Calculated properties

With r²SCAN, we obtain for K₂CuAs (Cmcm, No. 63) a theoretical electronic band gap of 1.36 eV. Calculations on CsCuO (Cmcm) with a calculation of effective masses (r2SCAN on HSE06's structure, without spin-orbit coupling) yield an average effective mass of holes with the r²SCAN functional of 0.99 m₀, an electron effective mass for density of states calculations of 2.36 m₀, a lightest principal electron mass of 0.55 m₀, a m*e along the heaviest axis of 2.40 m₀, a vertical energy gap from the conduction band edge to the next band up of 0.56 eV and a hole density-of-states effective mass of 2.52 m₀. Calculations on Cs₂AgCoF₆ (Fm3̄m, No. 225) with r2SCAN+rVV10 yield a volumetric mass density of 5.71 g/cc, a signed distance to the hull of all other phases (positive above) of -39 meV per atom and a cohesive energy (E_coh) of 3.95 eV/atom. Calculations on TlAcTe₂ (R3m, No. 160) with r2SCAN+rVV10 yield a V/N of 40.3 Å^3/atom. With r2SCAN+rVV10, we obtain for LiAuSe₂ (C2/c, No. 15) a volumetric mass density of 7.31 g/cc, a signed distance to the hull of all other phases (positive above) of 91 meV per atom, a cohesive energy (E_coh) of 3.20 eV/atom and a DOS at the Fermi level of 0.08 per eV per atom. With r2SCAN+rVV10, we obtain for HgZn₃Te₄ (P4̄3m, No. 215) a V/N of 29.7 Å^3/atom. With r2SCAN+rVV10, averaged at 300 K, we obtain for Bi₂MgTe₄ (R3̄m, No. 166) a mean hole effective mass mh* of 0.48 m₀. Calculations on K₂OsO₂Cl₄ (I4/mmm, No. 139) with rev-vdW-DF2 yield a V/N of 22.9 Å^3/atom. Experiment gives K2OsO2Cl4 (I4/mmm) a volume of 23.76 Å³/atom (diffraction). Calculations on TlLuTe₂ (R3̄m, No. 166) with r²SCAN yield an ε_inf of 9.05. Calculations on In₃SnPSe₃ (P3m1, No. 156) with HSE yield a theoretical lowest direct bandgap of 0.89 eV. With r2SCAN, from the optical spectrum, we obtain for Ca₂ThS₃ (C2/m, No. 12) a Drude plasma energy ħω_p of 3.43 eV. Calculations on LiCuAl (P6₃/mmc, No. 194) with r²SCAN yield a V/N of 13.6 Å^3/atom. Calculations on Na₂Ta₃O₆ (P6₃22, No. 182) with r2SCAN+rVV10 yield a formation energy from the elements of -2.60 eV/atom. Calculations on ScP₃O₈F₂ (C2, No. 5) with r²SCAN yield a theoretical lowest direct bandgap of 6.37 eV. With r2SCAN, of the electrons alone, at long wavelengths, we obtain for NH₄NaI₂ (P4̄2m, No. 111) a double refraction of 0.010 and a refractive index of 1.843. With HSE, we obtain for Sr4BiSbO (I4mm) a theoretical lowest direct bandgap of 1.68 eV.